* hexagonal lanthanum(III) oxide [P-3m1]: r²SCAN E<sub>form</sub> -3.69 eV per atom [lab value: formation enthalpy -1790 kJ/mol (298 K, thermochemical tables)]
* Ni<sub>3</sub>GaTe<sub>2</sub>, 2D form, bilayer, 180° twist, Te on top of Te: rVV10 electronic density of states near the Fermi level (within about 0.2 eV) 0.696 states/eV per atom, adhesion energy between the two layers 0.392 J/m²
* SrZnPF [P4/nmm]: HSE E<sub>form</sub> -2.02 eV per atom
* RhSnPb [Pba2], 2 + 2 superlattice: WC (remark: doubtful: it includes the strain energy of another functional's geometry) E<sub>form</sub> -0.21 eV per atom
* LaCuSi [P6<sub>3</sub>/mmc]: GGA-PBEsol compression modulus 89 GPa
* Y<sub>8</sub>ON [C2], 1/1 superlattice: GGA-PBEsol volume 27.7 A^3/atom
* TaMoV<sub>2</sub>C<sub>2</sub> [Pm]: HSE volume 11.8 A^3/atom
* ordered Mo<sub>0.5</sub>W<sub>0.5</sub>Ge<sub>2</sub> [Cmmm], 1/1 superlattice: r²SCAN-L electronic density of states near the Fermi level (within about 0.4 eV) 0.258 states/eV per atom